DFT results

alpha-CsCl [Pm-3m], +1.5% biaxial strain in the (001) plane, other dimensions held | DFT-PBE | mean high-frequency relative permittivity: 2.690 [measured: unstrained CsCl (CsCl type, Pm-3m): electronic permittivity 2.6 (infrared reflectivity oscillator fit)]
wurtzite cadmium telluride | DFT-PBE (remark: doubtful) | mean high-frequency relative permittivity: 8.966 | n$_{avg}$ (long-wavelength limit, mean over directions): 2.994 [measured: CdTe (F-43m): refractive index 2.7 (at 3000 nm); CdTe (cubic, F-43m): electronic permittivity 7.2]
TlCl (thallium chloride) [Fm-3m] | DFT-PBE | mean high-frequency relative permittivity: 4.044 [measured: TlCl (Pm-3m): electronic permittivity 4.76 (293 K)]
rhombohedral potassium hexafluoroarsenate [R-3] | DFT-PBE | mean high-frequency relative permittivity: 1.949 | n$_{avg}$ (long-wavelength limit, mean over directions): 1.396 | Δn (n$_e$ − n$_o$): 0.014
orthorhombic perovskite barium titanate, +2% isotropic strain within the (010) plane | DFT (LDA) | mean high-frequency relative permittivity: 5.831 | n$_{avg}$ (long-wavelength limit, mean over directions): 2.415 [measured: unstrained BaTiO3 (orthorhombic, Amm2): refractive index 2.395 (at 589 nm, least principal value); unstrained BaTiO3 (tetragonal perovskite, P4mm): electronic permittivity 5.3 (single crystal, ellipsometry)]
B1 strontium telluride | DFT-PBEsol | mean high-frequency relative permittivity: 6.206 | n$_{avg}$ (long-wavelength limit, mean over directions): 2.491 | Δn (n$_e$ − n$_o$): 0.000 [measured: refractive index 2.408 (at 589 nm)]
ZrNF (zirconium nitride fluoride) [F-43m], -0.5% strain applied along the [001] axis | DFT-PBE | mean high-frequency relative permittivity: 6.738
Rb$_3$Cl$_2$Br [P-6m2] | PBE+D3 | mean high-frequency relative permittivity: 2.353
hawleyite (cadmium sulfide) | r2SCAN+D4 | mean high-frequency relative permittivity: 5.488 | n$_{avg}$ (long-wavelength limit, mean over directions): 2.343 | Δn (n$_e$ − n$_o$): 0.000 [measured: electronic permittivity 5.27 (zincblende), refractive index 2.5 (hawleyite, at 589 nm); CdS (P63mc): size of the birefringence 0.017 (single crystal, at 1400 nm)]
MgZn$_3$O$_4$ [I-42m], -1.5% isotropic strain within the (001) plane | DFT-PBE (remark: doubtful) | mean high-frequency relative permittivity: 4.325 | n$_{avg}$ (long-wavelength limit, mean over directions): 2.080
GeSiO$_4$ [F-43m], using the ZrSiO$_4$ cell parameters | DFT-PBE (remark: doubtful) | mean high-frequency relative permittivity: 2.636 | n$_{avg}$ (long-wavelength limit, mean over directions): 1.624
B1 rubidium iodide | DFT-PBE | mean high-frequency relative permittivity: 2.715 | n$_{avg}$ (long-wavelength limit, mean over directions): 1.648 | Δn (n$_e$ − n$_o$): 0.000 [measured: electronic permittivity 2.6 (NaCl type, infrared reflectivity oscillator fit), refractive index 1.647 (single crystal, at 589 nm, 298 K)]
Ga$_2$InN$_3$ [P-3m1] | DFT-PBE (remark: doubtful) | mean high-frequency relative permittivity: 9.690 | n$_{avg}$ (long-wavelength limit, mean over directions): 3.113 [measured: Ga2InN3 (alloy, P63mc): electronic permittivity 5.48 (film, NIR-UV spectroscopic ellipsometry)]
Cd6S5Se [P3m1] | DFT-PBEsol (remark: doubtful) | mean high-frequency relative permittivity: 6.824 | n$_{avg}$ (long-wavelength limit, mean over directions): 2.612
Mo$_4$S$_5$Se$_3$ [P3m1], -1% isotropic strain within the (0001) plane | r2SCAN+D3(BJ) (remark: doubtful) | mean high-frequency relative permittivity: 12.28 | n$_{avg}$ (long-wavelength limit, mean over directions): 3.504
4H-silicon carbide, +2.4% strain applied along the [1-100] axis | DFT-r2SCAN | mean high-frequency relative permittivity: 6.672 [measured: unstrained SiC (4-layer polytype, P63mc): electronic permittivity 6.78 (along c, fit to measured refractive indices)]